Simulation summary

DFT-r2SCAN gives cubic GaLi3 in Fm-3m (-1.2% biaxial strain parallel to (110)) (remark: without LO-TO splitting) a highest zone-center phonon of 404 cm-1.
Stillinger-Weber (force field) gives orthorhombic ZnCd4S2Se3 in Imm2 (remark: without LO-TO splitting) a highest zone-center phonon of 415 cm-1.
HSE06+BSE predicts that delafossite CuScO2 in R-3m has a binding energy of the lowest direct exciton of 0.314 eV, an energy of the lowest bright exciton of 3.463 eV and a refractive index at 589 nm with excitons of 2.429. Experimentally, CuScO2 (R-3m) has an exciton binding of 0.38 eV (the top of a reported range from 0.3 eV).
AM05 predicts that Ba2LuWO6 in C2/m has a formation energy of -3.00 eV/atom.
DFT-PBEsol predicts that hexagonal CaBaSe2 in P63/mmc has a lowest optical phonon at the zone centre (negative if imaginary) of 53.50 cm⁻¹.
WC predicts that MgNi3Ag2 in P-3m1 (on the lattice of MgPd3Ag2) has a density of states within about 0.2 eV of the Fermi level of 0.859 states/eV per atom.
r2SCAN+rVV10+SOC gives tetragonal Zr4CN3 in I4/mmm a formation energy of -1.83 eV/atom.
N12-SX predicts that monoclinic InTlNa2Br4 in P2/m (-3% [100] uniaxial strain) has a theoretical band gap of 3.29 eV.
DSH gives rhombohedral Zn3S2Se in R3m (+1.5% biaxial strain parallel to (0001)) a theoretical smallest direct gap of 3.259 eV.
DFT-HSE06 predicts that Ta2V3Mn in R-3m (on the lattice of Zr2V3Mn) has a theoretical band gap of 0.00 eV.
r2SCAN+D4 gives monoclinic La2Sr2O2Te3 in C2/m a theoretical band gap of 1.41 eV.
PET-MAD-S 1.6 (machine-learned potential) predicts that tetragonal InLa2Ge in P4/mmm has a volume of 28.1 Å³/atom.
r2SCAN+D3(BJ) predicts that tetragonal NbZr2Te2 in I4/mmm has a volume of 24.2 Å³/atom.
rVV10 gives orthorhombic Zn2Cl3Br in Pmm2 an electron effective mass of 0.33 m_e.
DFT-PBEsol predicts that In2O3 in C2/m (+3% uniaxial strain along [100]) (remark: without LO-TO splitting) has a highest zone-center phonon of 596 cm-1. Experimentally, unstrained In2O3 (cubic bixbyite, Ia-3) has a highest zone-centre phonon of 636.2 cm⁻¹ (single crystal, 10 K, Raman spectroscopy).
MS2 predicts that HfAuAl in F-43m has a volume of 20.1 Å³/atom.
DFT-PBEsol predicts that kesterite SnZnAg2Te4 has a volume of 31.2 Å³/atom.
DFT-r2SCAN predicts that wurtzite BN (-4.5% [11-20] uniaxial strain) has a mean transverse strain of 0.409 %.
r2SCAN+rVV10 gives monoclinic Au2Mo in C2/c a formation energy of 0.34 eV/atom.
DFT-r2SCAN predicts that orthorhombic Sn2YLa in Amm2 has a resistivity at 300 K of 54.9 μΩ cm.
DFT-PBEsol predicts that cubic AlTl2NaF6 in Fm-3m has an elastic constant C44 of 20.41 GPa, a Poisson's ratio (Hill average) of 0.322, a longitudinal speed of sound in a polycrystal of 3.462 km/s, a transverse speed of sound in a polycrystal of 1.775 km/s and an elastic Debye temperature of 244.0 K.
DFT-PBEsol predicts that orthorhombic Be2AsN3 in Cmc21 (at 10 GPa) has a volume of 8.2 Å³/atom.
DFT (LDA) gives MgCdZnTe3 in R3m an electron effective mass of 0.10 m_e.
DFT-HSE06 predicts that monoclinic Pt2PbSrBa2O6 in Cm (+0.8% biaxial strain parallel to (010)) has a volume of 16.7 Å³/atom.